Q: What does HSE06 give for L-SbOF (Pnma)?
A: The theoretical direct band gap is 4.56 eV.

Task: estimate the HSE06 result for InBO2 (P21, No. 4).
Answer: theoretical direct band gap 2.92 eV

Task: estimate the HSE06 result for Tl2SrF4 (I4/mmm, No. 139).
Answer: theoretical direct band gap 5.12 eV, calculated density 6.14 g/cm^3 and energy relative to competing phases 1 meV per atom

Task: estimate the HSE06 result for Rb2ScGaF6 (Fm-3m, No. 225).
Answer: theoretical direct band gap 5.39 eV

Task: estimate the HSE06 result for NbS2I2 (C2/m, No. 12).
Answer: theoretical direct band gap 2.30 eV

Task: estimate the HSE06 result for cubic calcium hexafluorozirconate.
Answer: theoretical direct band gap 9.28 eV

Task: estimate the HSE06 result for lead chloride iodide (R-3m, No. 166).
Answer: theoretical direct band gap 3.21 eV

Task: estimate the HSE06 result for cubic perovskite CsHgCl3.
Answer: theoretical direct band gap 2.01 eV

Task: estimate the HSE06 result for Ba(N3)I (P4/nmm, No. 129).
Answer: theoretical direct band gap 4.97 eV

Q: What does HSE06 give for alpha-tin monoxide (P4/nmm, No. 129)?
A: The theoretical direct band gap is 2.50 eV.
When it is measured, the smallest direct gap is 2.27 eV.

Task: estimate the HSE06 result for ordered Cs0.5Li0.5Cl (P4/nmm, No. 129).
Answer: theoretical direct band gap 6.86 eV

Q: What does HSE06 give for Cs3BN2 (C2/c, No. 15)?
A: The theoretical direct band gap is 2.73 eV.

Task: estimate the HSE06 result for rubidium hydrogen sulfate (P1, No. 1).
Answer: theoretical direct band gap 7.12 eV, calculated density 2.74 g/cm^3 and energy relative to competing phases 10 meV per atom
In experiments on RbHSO4 (monoclinic, P21/c), the density is 2.9 g/cm³ (298 K).

Q: What does HSE06 give for tellurium dioxide (P-421m, No. 113)?
A: The theoretical direct band gap is 4.90 eV and the theoretical electronic band gap E_g with SOC included is 3.73 eV.
When TeO2 (alpha-TeO2 (paratellurite), P41212) is measured, the smallest direct gap is 3.79 eV (powder, diffuse reflectance spectroscopy). When TeO2 (amorphous) is measured, the optical gap is 3.37 eV.

Task: estimate the HSE06 result for CsCuMgTe2 (Cccm).
Answer: theoretical direct band gap 2.76 eV

Task: estimate the HSE06 result for RaPbF4 (Cm, No. 8).
Answer: theoretical direct band gap 6.31 eV, theoretical electronic band gap E_g with SOC included 5.61 eV, calculated density 7.07 g/cm^3 and energy relative to competing phases 15 meV per atom

Task: estimate the r²SCAN+D4 result for As2O3Te2Cl8 (I-4, No. 82).
Answer: theoretical direct band gap 2.91 eV

Task: estimate the HSE06 result for ZnSb2O3Cl2 (R32, No. 155).
Answer: theoretical direct band gap 4.64 eV and theoretical electronic band gap E_g with SOC included 4.27 eV

Q: What does r²SCAN+rVV10 give for LiGaH4 (Cmcm)?
A: The theoretical direct band gap is 4.91 eV.

Q: What does HSE06 give for LiBiS2 (C2/m, No. 12)?
A: The theoretical direct band gap is 1.36 eV.

Q: What does r2SCAN give for ordered KTa0.5Nb0.5N2 (I-4, No. 82)?
A: The theoretical direct band gap is 2.87 eV.

Q: What does r2SCAN give for Rb2AgBi (Cmcm, No. 63)?
A: The theoretical direct band gap is 1.14 eV and the theoretical electronic band gap E_g with SOC included is 0.89 eV.

Q: What does HSE06 give for Li2ZrP2 (P-3m1)?
A: The theoretical direct band gap is 1.01 eV.

Q: What does HSE06 give for Bi2O2(TeO3) (Cmc21, No. 36)?
A: The theoretical direct band gap is 2.50 eV.
Measurements on Bi2O2(TeO3) (Aem2) find a band gap of 3.21 eV.